DFT results

[DFT-r2SCAN] tetragonal Zr2InAl in I-4m2, No. 119, vanadium on the Zr site (site 1 of 2), 1 in 18: lattice parameter a = 4.148 Å, c-axis length = 9.667 Å, ⟨d⟩ from the doped site to its 12 NNs = 3.048 Å, relative variation of the volume per atom = -1.440 %
[DFT-r2SCAN] tetragonal Sr6InAl in I4/mmm, No. 139: lattice parameter a = 5.798 Å, c-axis length = 20.95 Å, D_calc = 3.148 g/cm³, average nearest-neighbor distance ⟨d_NN⟩ = 3.634 Å, smallest interatomic separation = 3.478 Å
[DFT-r2SCAN] monoclinic Zr4NiS8 in C2/m, No. 12: lattice parameter a = 11.52 Å, unit-cell edge length b = 7.281 Å, c-axis length = 8.521 Å
[DFT-r2SCAN] ScZrRuGa in P4mm, Cd substituting for Sc, 1 in 8: lattice parameter a = 3.273 Å, c-axis length = 6.638 Å, ⟨d⟩ from the doped site to its 14 NNs = 3.026 Å, relative variation of the volume per atom = -0.047 %
[DFT-PBEsol] orthorhombic Ti2NbFe in Cmmm, No. 65: lattice parameter a = 4.169 Å, unit-cell edge length b = 4.182 Å, c-axis length = 6.751 Å, D_calc = 6.898 g/cm³, average nearest-neighbor distance ⟨d_NN⟩ = 2.611 Å, average distance between Fe and its 8 nearest neighbours = 2.536 Å
[DFT-r2SCAN] trigonal Ba3SrFe2O9 in P-3m1, No. 164 (remark: not the ground state): lattice parameter a = 5.721 Å, c-axis length = 7.345 Å
[DFT-r2SCAN] tetragonal HfFeAl5 in P4/mmm, No. 123, Co on the Fe site, 1 in 4: lattice parameter a = 4.083 Å, c-axis length = 6.650 Å, ⟨d⟩ from the doped site to its 8 NNs = 2.417 Å, relative variation of the volume per atom = -0.188 %
[DFT-r2SCAN] trigonal Ba6PtNi in P-31c, No. 163: lattice parameter a = 7.800 Å, c-axis length = 14.89 Å, D_calc = 4.561 g/cm³, average nearest-neighbor distance ⟨d_NN⟩ = 3.148 Å, smallest interatomic separation = 3.147 Å
[DFT-r2SCAN] trigonal In2Al4As3Sb3 in P3m1, No. 156, Ge on the As site (site 1 of 3), 1 in 9: lattice parameter a = 4.282 Å, c-axis length = 21.09 Å, ⟨d⟩ from the doped site to its 4 NNs = 2.547 Å, relative variation of the volume per atom = 0.017 %
[DFT-r2SCAN] gunningite (H2ZnSO5): lattice parameter a = 6.821 Å, unit-cell edge length b = 7.709 Å, c-axis length = 7.496 Å
[DFT-r2SCAN] rhombohedral CrTa2NbC4 in R3m, No. 160, Sn on the Nb site, 1 in 4: lattice parameter a = 3.149 Å, c-axis length = 30.20 Å, ⟨d⟩ from the doped site to its 6 NNs = 2.264 Å, relative variation of the volume per atom = 1.304 %
[DFT-r2SCAN] Bi2AsTe in R-3m: lattice parameter a = 4.512 Å, c-axis length = 20.51 Å, D_calc = 8.549 g/cm³, average nearest-neighbor distance ⟨d_NN⟩ = 3.063 Å, smallest interatomic separation = 3.006 Å
[DFT-r2SCAN] tetragonal Zr2TaSi2 in P4/mbm, No. 127: lattice parameter a = 6.859 Å, c-axis length = 3.745 Å
[DFT-HSE06] orthorhombic K3YB2O6 in Pnnm, No. 58, Al on the B site, 25% Al: lattice parameter a = 6.912 Å, unit-cell edge length b = 9.508 Å, c-axis length = 5.644 Å, ⟨d⟩ from the doped site to its 3 NNs = 1.673 Å, relative variation of the volume per atom = 4.494 %
[DFT-HSE06] NiWO4 in P2/c (remark: not the ground state): lattice parameter a = 4.614 Å, unit-cell edge length b = 5.675 Å, c-axis length = 4.903 Å, D_calc = 7.930 g/cm³, average nearest-neighbor distance ⟨d_NN⟩ = 1.868 Å, angle β between the conventional lattice vectors a and c = 89.99 deg [experimental value: a = 4.6, b = 5.666, c = 4.912 Å (powder X-ray diffraction, on the paper's own axes)]
[DFT-r2SCAN] tetragonal TaRuRh2 in P4/mmm, No. 123: lattice parameter a = 3.847 Å, c-axis length = 3.902 Å